DFT results

* monoclinic Cd2MgTe4Zn in Cm, No. 8: DFT (LDA) directionally averaged hole effective mass (harmonic mean) 0.214 m0
* tetragonal CoGa8Sm2 in P4/mmm, No. 123: DFT-PBE ΔHf -0.48 eV/atom
* trigonal CCr2N2Nb in P3m1, No. 156, keeping the NbW2CN2 lattice: DFT-PBEsol (remark: doubtful) electronic DOS in a window of about ±0.2 eV centered on the Fermi energy 0.466 states/eV per atom
* trigonal S2Zr in P-3m1, No. 164, biaxially strained by -0.5% in the (0001) plane: PBE+D3(BJ) (remark: without LO-TO splitting) highest Γ-point phonon frequency 328 cm^-1; vs experimental value: unstrained S2Zr (P-3m1): highest zone-centre phonon 335 cm⁻¹ (Raman at room temperature)